According to MACE-MPA-0 (machine-learned potential), Ru₂PtPdSi₄ [Pm] (remark: without LO-TO splitting) has a highest Γ-point phonon frequency of 375 1/cm.

At the SevenNet-l3i5 (machine-learned potential) level, SnSiO4 [C2] (on the lattice of GeSiO4) (remark: without LO-TO splitting) shows a highest Γ-point phonon frequency of 1109 1/cm.

At the MACE-MPA-0 (machine-learned potential) level, In2CTe [R3m] (remark: without LO-TO splitting) shows a highest Γ-point phonon frequency of 454 1/cm.

According to GFN1-xTB (tight binding), ordered Sn₀.₂₅Si₀.₇₅ [Pmn2₁] (lattice fixed to that of GeSi₃) (remark: without LO-TO splitting) has a highest Γ-point phonon frequency of 536 1/cm.

At the PBE+D3(BJ) level, MoSSe [P-6m2] (+2% biaxial strain parallel to (0001)) (remark: without LO-TO splitting) shows a highest Γ-point phonon frequency of 445 1/cm. When MoSSe (Janus 2H-type monolayer, P3m1) is measured, the highest zone-centre phonon is 441 cm⁻¹ (monolayer, 298 K, Raman).

At the AM05 level, MgCd3Se2Te2 [P3m1] (remark: without LO-TO splitting) shows a highest Γ-point phonon frequency of 249 1/cm.

At the DFT (LDA) level, CdZnSSe [P3m1] (P = 1 GPa) (remark: without LO-TO splitting) shows a highest Γ-point phonon frequency of 352 1/cm.

According to DFT-PBE, defect chalcopyrite CdIn2Te4 [I-4] (on the lattice of CdGa2Te4) (remark: without LO-TO splitting) has a highest Γ-point phonon frequency of 179 1/cm. When unstrained CdIn2Te4 (I-42m) is measured, the highest zone-centre phonon is 169 cm⁻¹ (infrared reflectivity).

At the MACE-MPA-0 (machine-learned potential) level, Sn3Ge4Si3 [Cm] (remark: without LO-TO splitting) shows a highest Γ-point phonon frequency of 368 1/cm.

According to MACE-MPA-0+D3(BJ) (machine-learned potential), ordered Ta₀.₂₅Nb₀.₇₅Sb [Pmm2] (remark: without LO-TO splitting) has a highest Γ-point phonon frequency of 235 1/cm.

At the DFT-PBEsol level, a sheet of VS2 (on the lattice of WS2) (remark: without LO-TO splitting) shows a highest Γ-point phonon frequency of 421 1/cm.

At the MACE-MPA-0 (machine-learned potential) level, CoPtNi₆Si₄ [Pm] (remark: without LO-TO splitting) shows a highest Γ-point phonon frequency of 370 1/cm.